{"formula": "monoclinic ordered Ge0.25Si0.75O2", "sg": "C2", "case": "+4.5% (001) biaxial strain", "xc": "rigid-ion Morse (force field)", "atomic volume [Å^3/atom]": 17}
{"formula": "orthorhombic Cs2CoSe2", "sg": "Ibam", "xc": "PBEsol", "remark": "not the ground state", "magnetic moment per atom [Bohr magnetons per atom]": 0.6}
{"formula": "Al2PAs", "sg": "Ima2", "xc": "SevenNet-l3i5 (machine-learned potential)", "formation enthalpy [eV per atom]": -0.6}
{"formula": "monoclinic ordered Ga0.25Al0.75As", "sg": "Cm", "case": "shear strain of +3% between the [001] and [010] directions", "xc": "LDA", "direction-averaged hole mass mh (harmonic mean) [m_0]": 0.225, "elastic strain energy [meV per atom]": 2.606, "shearing stress [GPa]": 1.241}
{"formula": "kesterite-type CNTSe", "case": "+0.5% (110) biaxial strain", "xc": "PBEsol", "perpendicular strain ε⊥ along the (110) normal [%]": -0.622}
{"formula": "η-Cu2In", "case": "in the Ni2In lattice", "xc": "PBE", "N(E) within ~0.2 eV of EF [states/eV per atom]": 0.178}
{"formula": "β-silicon nitride", "case": "-2.4% (0001) biaxial strain", "measured": "unstrained Si3N4 (P63/m): highest zone-centre phonon 1047 cm⁻¹ (Raman)", "xc": "non-SCC DFTB (tight binding)", "remark": "without LO-TO splitting", "highest Γ-point phonon frequency [cm^-1]": 1235}
{"formula": "monoclinic PdMoTe4", "sg": "P2/m", "xc": "rev-vdW-DF2", "N(E) within ~0.2 eV of EF [states/eV per atom]": 0.749}